DFT results

With PBEsol, we obtain for Cd₂ZnSe₃ [#156] a calculated widest gap near the Fermi level of 0.578 eV and a calculated gap between filled and empty levels of 0.578 eV. As measured, Cd2ZnSe3 (alloy, P63mc) has a band gap of 1.99 eV (295 K, photoluminescence).

With optB88-vdW, we obtain for the (010) surface of In2BrI [Amm2] (11.6 Å film) an ionization potential of 5.30 eV.

With PBE+D3(BJ), we obtain for a freestanding sheet of WMoO₄ [#8] (1L) a formation energy of -1.84 eV per atom.

With PBEsol, we obtain for a (001) film of CoPtNi (about 13 Å thick ({0001} on the underlying hexagonal axes), with Pd for the outermost Pt) a density of states within about 0.2 eV of the Fermi level of 1.307 states/eV per atom, a spin polarisation near the Fermi level of -73.60 % and a largest spin moment on one atom of 1.894 μB.

Calculations on the (001) surface of Ir2Al9 [P21/c] (4.4 Å film) with PBE yield a mean distance to the nearest neighbour of 2.458 Å, a distance between the film's outermost nuclei of 4.061 Å and a shortest distance between two atoms of 2.401 Å.

Calculations on P at the N position in δ′-Ti₂N (1 out of 10) with PBEsol yield a substitution energy of 3.79 eV.

Calculations on a neutral vacant Cu site in Li₄AgCuBi₂ [#160] (32-atom supercell, referenced to the pure elements) with vdW-DF2 (remark: doubtful: it includes the strain energy of another functional's geometry) yield a formation energy of -0.81 eV.

With r2SCAN+rVV10, we obtain for the (010) face of MgSiP₂ [#33] (t_film = 12.1 Å) an ionization potential of 5.88 eV.

With AM05, we obtain for Ta at the Mo position (site 1 of 2) in CaPbMo₂O₈ [#82] (1 out of 4) (remark: doubtful: it includes the strain energy of another functional's geometry) a substitution energy of -0.53 eV.

Calculations on a freestanding sheet of PbBr₂ [#156] (2-layer stack) with HSE06@PBE yield a calculated band gap of 3.39 eV. In experiments on bulk PbBr2 (Pnma), the optical gap is 3.97 eV (8 K, polarized reflectance).

Calculations on a freestanding sheet of MoReS₄ [#8] (2-layer stack) with PBE+D3(BJ) yield a cleavage energy of 0.59 J/m².

With PET-OMat-S (machine-learned potential), we obtain for HfZrSi2 [Pmc21] a formation energy of -0.88 eV per atom.